Calculated properties

The (11-20) surface of Hg2SSe [P3m1] (8.5 Å film) was studied in r2SCAN, where its valence band maximum below the vacuum level equals 5.75 eV.
Within PBEsol, KY2AgO4(010) surface [C2/m, No. 12] (8.6 Å film) is found to have a valence band maximum below the vacuum level of 4.32 eV.
A 2D form of PbZnTe2 [P63mc, No. 186] (3 layers) was studied in HSE06 (remark: doubtful), where its valence band maximum below the vacuum level equals 5.03 eV.
A 2D form of Al5GaSe6 was studied in PBE0@PBE (remark: doubtful), where its valence band maximum below the vacuum level equals 6.49 eV.
The (100) surface of Zn5S4Te [I-4m2] (5.9 Å film) was studied in HSE06, where its valence band maximum below the vacuum level equals 5.56 eV.
Within PBE+D3(BJ), Nowotny–Juza lithium zinc nitride(110) surface (8.6 Å film) is found to have a valence band maximum below the vacuum level of 3.84 eV.
The (001) surface of TiGe2O6 [C2] (11.6 Å film) was studied in RPBE, where its valence band maximum below the vacuum level equals 8.18 eV.
Within PBE, the (110) face of gallium arsenide (GaAs) (12.2 Å film) is found to have a valence band maximum below the vacuum level of 4.90 eV. Measurements on it find an ionisation energy of 5.47 eV ((110) face).